Computed values

* Ga2CS (P6_3/mmc): GGA-PBEsol density 5.877 g/cm³, mean distance to the nearest neighbour 2.271 Å, lattice constant a 3.274 Å, lattice constant c 11.17 Å, mean distance from the Ga site to its 3 nearest neighbours 2.179 Å
* NbMo (Pm-3m): GGA-PBEsol density 9.630 g/cm³, mean distance to the nearest neighbour 2.766 Å, mean distance from Mo to its 8 nearest neighbours 2.766 Å, mean distance from Nb to its 8 nearest neighbours 2.766 Å
* TiTaC2 (P4/mmm): GGA-PBEsol density 10.04 g/cm³, mean distance to the nearest neighbour 2.182 Å, lattice constant a 3.097 Å, lattice constant c 4.363 Å, mean distance from the Ti site to its 6 nearest neighbours 2.187 Å
* InBNSb (R3m): GGA-PBEsol density 6.353 g/cm³, mean distance to the nearest neighbour 1.885 Å, lattice constant a 3.617 Å, lattice constant c 18.09 Å, mean distance from the B site to its first shell of neighbours 1.516 Å
* TaW (P4/nmm), 4 + 4 superlattice: GGA-PBEsol density 18.28 g/cm³, mean distance to the nearest neighbour 2.766 Å, lattice constant a 3.197 Å, lattice constant c 12.97 Å, mean distance from W to its 8 nearest neighbours 2.752 Å, mean distance from Ta to its 8 nearest neighbours 2.813 Å
* AlSb (F-43m), +3% uniaxial strain along [110]: GGA-PBEsol density 4.179 g/cm³, mean distance to the nearest neighbour 2.667 Å, shortest distance from Al to its first shell of neighbours 2.667 Å, longest distance from Al to its first shell of neighbours 2.690 Å, mean transverse strain -0.796 %; vs measured: unstrained AlSb (cubic, F-43m): density 4.26 g/cm³ (298 K)
* Mg3In2 (R-3m): GGA-PBEsol density 4.355 g/cm³, mean distance to the nearest neighbour 3.009 Å, lattice constant a 5.108 Å, lattice constant c 15.32 Å, mean distance from the Mg site to its first shell of neighbours 3.190 Å
* zinc blende aluminium arsenide, uniaxial strain ∥ [110]: -3%: GGA-PBEsol density 3.752 g/cm³, mean distance to the nearest neighbour 2.439 Å, shortest distance from As to its first shell of neighbours 2.439 Å, longest distance from As to its first shell of neighbours 2.457 Å, mean transverse strain 0.755 %; vs measured: unstrained AlAs (zincblende, F-43m): density 3.76 g/cm³
* NiRh3Al4 (Im-3m): GGA-PBEsol density 7.663 g/cm³, mean distance to the nearest neighbour 2.557 Å, lattice constant a 5.906 Å, mean distance from Ni to its 8 nearest neighbours 2.557 Å, mean distance from Rh to its 8 nearest neighbours 2.557 Å
* NiAs-type nickel monotelluride: GGA-PBEsol density 8.743 g/cm³, mean distance to the nearest neighbour 2.610 Å, lattice constant a 3.974 Å, lattice constant c 5.173 Å, mean distance from the Ni site to its 6 nearest neighbours 2.618 Å; vs measured: density 8.5 g/cm³ (NiAs type, X-ray density, X-ray powder diffraction), a = 3.941, c = 5.363 Å (room-temperature powder XRD)
* C15 LaIr2: GGA-PBEsol density 15.59 g/cm³, mean distance to the nearest neighbour 2.857 Å, lattice constant a 7.640 Å, mean distance from the Ir site to its 6 nearest neighbours 2.701 Å; vs measured: a = 7.688 Å (C15 Cu2Mg type)
* calcite-type AlBO3 (R-3c): GGA-PBEsol density 3.587 g/cm³, mean distance to the nearest neighbour 1.492 Å, lattice constant a 4.477 Å, lattice constant c 13.72 Å, mean distance from the Al site to its 6 nearest neighbours 1.926 Å; vs measured: a = 4.464, c = 13.745 Å (diffraction)
* ordered YAs0.25P0.75 (Pm-3m): GGA-PBEsol density 4.844 g/cm³, mean distance to the nearest neighbour 2.820 Å, lattice constant a 5.640 Å, mean distance from As to its 6 nearest neighbours 2.820 Å, mean distance from P to its 6 nearest neighbours 2.820 Å
* Ga3N2Sb (I-4m2): GGA-PBEsol density 6.133 g/cm³, mean distance to the nearest neighbour 2.131 Å, lattice constant a 3.148 Å, lattice constant c 19.61 Å, mean distance from the N site to its 4 nearest neighbours 1.954 Å
* HfNb3C4 (Pm-3m): GGA-PBEsol density 9.306 g/cm³, mean distance to the nearest neighbour 2.242 Å, lattice constant a 4.484 Å, mean distance from Hf to its 6 nearest neighbours 2.242 Å, mean distance from Nb to its 6 nearest neighbours 2.242 Å
* half-Heusler TiIrSb: GGA-PBEsol density 10.56 g/cm³, mean distance to the nearest neighbour 2.644 Å, lattice constant a 6.106 Å, mean distance from the Ir site to its 8 nearest neighbours 2.644 Å
* half-Heusler NbCoSb (F-43m): GGA-PBEsol density 8.853 g/cm³, mean distance to the nearest neighbour 2.554 Å, lattice constant a 5.899 Å, mean distance from the Nb site to its 4 nearest neighbours 2.554 Å; vs measured: density 8.866 g/cm³ (half-Heusler, polycrystal, from lattice constant, hot pressed at 1100 C, X-ray density), a = 5.897 Å (half-Heusler, JCPDS reference card, X-ray diffraction)
* LuPd2Sn (Fm-3m): GGA-PBEsol density 11.59 g/cm³, mean distance to the nearest neighbour 2.867 Å, lattice constant a 6.622 Å, mean distance from the Lu site to its 8 nearest neighbours 2.867 Å; vs measured: a = 6.64 Å (polycrystal, powder X-ray diffraction)
* RuSe2 (Pnnm): GGA-PBEsol density 7.977 g/cm³, mean distance to the nearest neighbour 2.440 Å, lattice constant a 4.846 Å, lattice constant b 5.939 Å, lattice constant c 3.747 Å, mean distance from the Ru site to its 6 nearest neighbours 2.451 Å; vs measured: RuSe2 (pyrite, Pa-3): density 8.25 g/cm³
* zinc monoselenide (Fm-3m): r²SCAN density 6.380 g/cm³, mean distance to the nearest neighbour 2.658 Å, lattice constant a 5.317 Å, shortest distance from Zn to another atom 2.658 Å; vs measured: ZnSe (cubic, F-43m): density 5.26 g/cm³
* Hf3MoN4 (P-6m2): GGA-PBEsol density 12.99 g/cm³, mean distance to the nearest neighbour 2.212 Å, lattice constant a 3.055 Å, lattice constant c 10.87 Å, mean distance from the Hf site to its 6 nearest neighbours 2.240 Å
* ordered SnTe0.75Se0.25 (Pm-3m): GGA-PBEsol density 6.518 g/cm³, mean distance to the nearest neighbour 3.101 Å, lattice constant a 6.203 Å, mean distance from Te to its 6 nearest neighbours 3.101 Å, mean distance from Se to its 6 nearest neighbours 3.101 Å
* cubic rhenium(VI) oxide, -1.2% biaxial strain parallel to (001): GGA-PBEsol density 7.559 g/cm³, mean distance to the nearest neighbour 1.857 Å, shortest distance from Re to its first shell of neighbours 1.851 Å, longest distance from Re to its first shell of neighbours 1.877 Å, strain normal to the (001) plane 0.207 %; vs measured: unstrained ReO3 (D0_9, Pm-3m): density 7.38 g/cm³
* TaTiAl2 (P4/mmm), m/n superlattice, m = 2, n = 2: GGA-PBEsol density 7.304 g/cm³, mean distance to the nearest neighbour 2.800 Å, lattice constant a 2.800 Å, lattice constant c 16.40 Å, mean distance from Ti to its 12 nearest neighbours 2.818 Å, mean distance from Ta to its 12 nearest neighbours 2.849 Å